compound, symmetry, case, measured, functional, remark, ΔH_f [eV per atom]
ZrW2Se4Te2, P3m1, -, -, r2SCAN, doubtful: it includes the strain energy of another functional's geometry, -0.57
Ta2AuAl, I4/mmm, -, -, PBEsol, -, -0.26
Ag9Cu3Sn4, Pm, -, -, SevenNet-0 (machine-learned potential), -, 0.01
FeNi9Li2, P4/mmm, -, -, PBEsol, -, 0.00
SrPdSn2, Cmcm, -, -, rev-vdW-DF2, doubtful: it includes the strain energy of another functional's geometry, -0.69
FeGe2SeTe2, Immm, -, -, optB88-vdW, not the ground state; doubtful: it includes the strain energy of another functional's geometry, 0.05
ZnRhF6, P-3, -, -, optPBE-vdW, doubtful: it includes the strain energy of another functional's geometry, -1.83
Ti2MnPt2CuIn2, P-4m2, -, -, PBEsol, -, -0.41
BiGaTe3, R3m, -, -, PBEsol, -, 0.00
CuSbSe, Pmn2_1, -, -, r2SCAN, -, -0.11
PdNi2Sn, P4/mmm, -, -, PET-OMat-S (machine-learned potential), -, -0.26
CdHg3S4, R3m, -, -, TPSS, doubtful: it includes the strain energy of another functional's geometry, -0.22
VMoP2, P-6m2, -, -, PET-MAD-S 1.6 (machine-learned potential), -, -0.80
Zr6IrSb2, P-62m, -, -, vdW-DF-cx, doubtful: it includes the strain energy of another functional's geometry, -0.71
TiNiAgAl, F-43m, -, -, SevenNet-0 (machine-learned potential), -, -0.17
ScHfAu4, C2/m, -, -, PBEsol, -, -0.77
BaCoZnAl, R3m, -, -, HSE06, doubtful: it includes the strain energy of another functional's geometry, 0.06
Zr3B4, Immm, -, -, PBEsol, -, -0.88
HgInSbSe, R3m, -, -, HSE06, doubtful: it includes the strain energy of another functional's geometry, -0.29
Li3PdGa2Al3, P-62m, -, -, LDA, doubtful: it includes the strain energy of another functional's geometry, -0.44
V2Si, I4/mmm, -, -, RPA@r2SCAN, -, -0.40
V4WC4N, R-3m, -, -, SevenNet-0 (machine-learned potential), -, -0.48
Au8InSn2, C2/m, -, -, r2SCAN, doubtful: it includes the strain energy of another functional's geometry, -0.02
LaMnNP, P4/nmm, -, -, MACE-MPA-0 (machine-learned potential), -, -1.19
Hg3SnSe3Te, Amm2, -, -, MACE-MPA-0 (machine-learned potential), -, -0.16
CrPd5P, P4/mmm, -, -, r2SCAN, doubtful: it includes the strain energy of another functional's geometry, -0.36
LiPt2, Fd-3m, -, -, HSE06, -, -0.48
Cd5Hg3S8, P3m1, -, -, PET-OMat-S+D3(BJ) (machine-learned potential), -, -0.50
CoSnH6, R-3, -, -, r2SCAN, -, 0.26
Ta3CoNi2Si3, P3m1, -, -, PBEsol, -, -0.24
InGaTeS, Cm, Cm order with 50% unlike pairs, -, rev-vdW-DF2, -, -0.39
gupeiite (Fe3Si), -, spins ferromagnetic, "Fe3Si (Fm-3m): formation enthalpy = -81 kJ/mol, or -0.21 eV/atom", PBEsol, -, -0.37